DFT results

Calculations on MgPd₃Au₂ [P3̄m1] (in the MgPd₃Cu₂ lattice) with r²SCAN yield a DOS within ~0.2 eV of EF of 0.184 states/eV per atom.

Calculations on AgGaSSe [I212121] with r²SCAN (remark: without LO-TO splitting) yield an ω_max(Γ) of 343 1/cm.

Calculations on Hf₂PdAu₃ [P4mm] with PBEsol yield a DOS within ~0.2 eV of EF of 0.292 states/eV per atom, a modulus of rigidity (Hill average) of 69.42 GPa, a polycrystalline Young's modulus (Hill) of 184.8 GPa, an elastic constant C11 of 223.6 GPa, an elastic constant C12 of 174.9 GPa and an elastic constant C13 of 127.0 GPa.

Calculations on In₂TaAlB₈ [P6/mmm] with AM05 yield a DOS within ~0.4 eV of EF of 0.271 states/eV per atom.

Calculations on V₂Mn [I4/mmm] (biaxially strained by -0.5% in the (110) plane) with HSE06 yield a calculated band-gap energy of 0.0 eV.

With PBEsol, we obtain for ZnS [R3m] (in the ZnSe lattice) a lowest Γ-point phonon frequency excluding acoustic modes (imaginary reported as negative) of 68.63 1/cm, an orientationally averaged electronic relative permittivity εr,∞ of 6.223, a polarization-averaged long-wavelength refractive index of 2.494 and a birefringence Δn (ne − no) of 0.014. When unstrained ZnS (phase not stated) is measured, the electronic permittivity is 5.2 (optical dielectric constant). When unstrained ZnS (wurtzite, P63mc) is measured, the size of the birefringence is 0.02. When unstrained ZnS (β, F-43m) is measured, the refractive index is 2.36 (single crystal, at 600 nm).

Calculations on CsNaSe [P4₂/mmc] with mBEEF yield a mh* (harmonic average over directions) of 2.054 mₑ.

With LDA, we obtain for Pb4GeSn3 [Cmm2] (+2.4% uniaxial strain along [001]) a DOS within ~0.2 eV of EF of 0.192 states/eV per atom, a strain energy of 1.917 meV per atom and a σ (uniaxial, tension positive) of 0.701 GPa.

With WC, we obtain for CdCl₂ [I4̄2d] a volume per atom of 29 Å³ per atom. In experiments on CdCl2 (R-3m), the volume is 24.94 Å³/atom (diffraction).

With PET-OMAD-S+D3(BJ) (machine-learned potential), we obtain for HRhS₂ [Pmn2₁] (biaxially strained by +1% in the (010) plane) a volume per atom of 15 Å³ per atom.

Calculations on PbSi₃ [C2/m] with PBEsol yield a lowest Γ-point phonon frequency excluding acoustic modes (imaginary reported as negative) of 25.36 1/cm.

With LDA, we obtain for CsRbInGaO₄ [I4̄] a mh* (harmonic average over directions) of 1.955 mₑ, a max. Γ phonon freq. (computed cell) of 728.0 1/cm and an enthalpy of mixing ΔH_mix from the I4̄ end members CsRbGa₂O₄ and CsRbIn₂O₄ of 6.211 meV per atom.

With DD-RSH-CAM, we obtain for c-Zr3N4 [I-43d] a calculated direct band gap of 1.536 eV. As measured, it has a band gap of 1.6 eV (cubic Th3P4 type, direct; spectroscopy combined with theory, soft X-ray spectroscopy).

Calculations on delta′-NbN [P63/mmc] (at 2.5 GPa) with PET-OMAD-S (machine-learned potential) yield an elastic constant C44 of 194.0 GPa, a ν_VRH of 0.259, an isotropic aggregate VP of 7.931 km/s, a shear sound speed (polycrystalline) of 4.526 km/s and a θD from elastic constants of 686.9 K. As measured, NbN (hexagonal epsilon-NbN, P63/mmc) at ambient pressure has a Poisson's ratio of 0.272 (ceramic, 300 K, ultrasonic interferometry), a longitudinal speed of sound of 8.77 km/s (ceramic, 300 K, ultrasonic interferometry), a transverse speed of sound of 4.91 km/s (ceramic, 300 K, ultrasonic interferometry) and a Debye temperature of 738 K (ceramic, 300 K, from elastic constants, ultrasonic interferometry).

With WC, we obtain for MnRu₃Ga₂ [P3̄m1] a DOS within ~0.2 eV of EF of 0.637 states/eV per atom, an electron spin polarization in an energy window around EF of 21.51 % and a max. atomic spin moment ms of 2.667 μ_B.

With PBEsol, we obtain for Ru₃Ni₂Al₅ [P2/m] a volume per atom of 13 Å³ per atom.